DFT results

GaAlP2 (space group P-4m2) by r²SCAN => lattice constant a 3.864 Å, lattice constant c 5.457 Å, density 3.233 g/cm³, mean distance to the nearest neighbour 2.365 Å, shortest distance from Ga to another atom 2.367 Å
orthorhombic perovskite YLaO3 by r²SCAN => lattice constant a 6.089 Å, lattice constant b 8.527 Å, lattice constant c 5.884 Å, density 5.996 g/cm³, mean distance to the nearest neighbour 2.277 Å, shortest distance from La to its first shell of neighbours 2.366 Å [lab value: a = 6.086, b = 8.511, c = 5.89 Å (powder, diffraction, on the paper's own axes)]
Au2SbAsS4 (space group P1, triclinic), -1% biaxial strain in the (010) plane by r²SCAN => lattice constant a 5.613 Å, lattice constant b 6.458 Å, lattice constant c 6.432 Å, density 5.717 g/cm³, mean distance to the nearest neighbour 2.304 Å, shortest distance from S to its first shell of neighbours 2.277 Å
LaGaSe2 (lanthanum gallium selenide) (space group P21, monoclinic), +3% biaxial strain in the (001) plane by HSE => lattice constant a 4.268 Å, lattice constant b 7.113 Å, lattice constant c 7.186 Å, density 5.806 g/cm³, mean distance to the nearest neighbour 2.700 Å, shortest distance from Ga to its first shell of neighbours 2.508 Å
ordered PbS0.2Te0.8 (space group C2/m, monoclinic) by r²SCAN => lattice constant a 15.05 Å, lattice constant b 4.543 Å, lattice constant c 11.11 Å, density 7.925 g/cm³, mean distance to the nearest neighbour 3.141 Å, β of the conventional cell 119.4 °
K2TiRuO6 (space group Fm-3m) by r²SCAN => lattice constant a 7.754 Å, density 4.604 g/cm³, mean distance to the nearest neighbour 2.083 Å
rhombohedral NbKO3 (space group R3m, rhombohedral) by r²SCAN => lattice constant a 5.680 Å, lattice constant c 6.985 Å, density 4.595 g/cm³, mean distance to the nearest neighbour 2.065 Å, shortest distance from O to its first shell of neighbours 1.892 Å, longest distance from O to its first shell of neighbours 2.143 Å [lab value: NbKO3 (perovskite type): density = 4.62 g/cm³ (X-ray cell volume)]
CsPbBr3 (cesium lead bromide) (space group Cmcm, orthorhombic) by HSE => lattice constant a 4.538 Å, lattice constant b 15.25 Å, lattice constant c 11.52 Å, density 4.830 g/cm³, mean distance to the nearest neighbour 3.165 Å, mean distance from Br to its 2 nearest neighbours 3.056 Å [lab value: CsPbBr3 (orthorhombic, Pnma): density = 4.87 g/cm³ (300 K)]
Os-Ga compound OsGa3 (space group P42/mnm, tetragonal), at 3 GPa by r²SCAN => lattice constant a 6.447 Å, lattice constant c 6.721 Å, density 9.497 g/cm³, mean distance to the nearest neighbour 2.438 Å, shortest distance from Os to its first shell of neighbours 2.420 Å, longest distance from Os to its first shell of neighbours 2.929 Å
AlNbO4 (aluminum niobium oxide) (space group Pnc2, orthorhombic), +2.4% uniaxial strain along [100] by HSE => lattice constant a 4.924 Å, lattice constant b 4.544 Å, lattice constant c 5.440 Å, density 5.017 g/cm³, mean distance to the nearest neighbour 1.899 Å, shortest distance from Al to its first shell of neighbours 1.867 Å
Cd3Mg3S5Te (space group P3m1) by r²SCAN => lattice constant a 4.162 Å, lattice constant c 20.37 Å, density 3.792 g/cm³, mean distance to the nearest neighbour 2.510 Å
Ba-Cu-Ga compound BaCu2Ga (space group C2/m, monoclinic) by r²SCAN => lattice constant a 7.443 Å, lattice constant b 4.299 Å, lattice constant c 6.137 Å, density 6.180 g/cm³, mean distance to the nearest neighbour 2.653 Å, mean distance from Ba to its 14 nearest neighbours 3.560 Å
AlGa4As3Sb2 (space group R3m, rhombohedral) by r²SCAN => lattice constant a 4.147 Å, lattice constant c 50.70 Å, density 5.108 g/cm³, mean distance to the nearest neighbour 2.502 Å, shortest distance from Sb to its first shell of neighbours 2.583 Å, longest distance from Sb to its first shell of neighbours 2.651 Å
Mg2AgZn3 (space group R-3m) by r²SCAN => lattice constant a 5.139 Å, lattice constant c 13.10 Å, density 5.860 g/cm³, mean distance to the nearest neighbour 2.731 Å, mean distance from Zn to its 6 nearest neighbours 2.593 Å
Ni2Ge3O8 (space group C2/m, monoclinic) by HSE => lattice constant a 9.636 Å, lattice constant b 5.693 Å, lattice constant c 4.887 Å, density 5.796 g/cm³, mean distance to the nearest neighbour 1.883 Å, β of the conventional cell 98.03 °
Ag2Cu2TiTe4 (silver copper titanium telluride) (space group I-42m, tetragonal), +1.5% biaxial strain in the (001) plane by HSE => lattice constant a 6.208 Å, lattice constant c 12.85 Å, density 6.043 g/cm³, mean distance to the nearest neighbour 2.655 Å, shortest distance from Ti to its first shell of neighbours 2.636 Å, longest distance from Ti to its first shell of neighbours 2.636 Å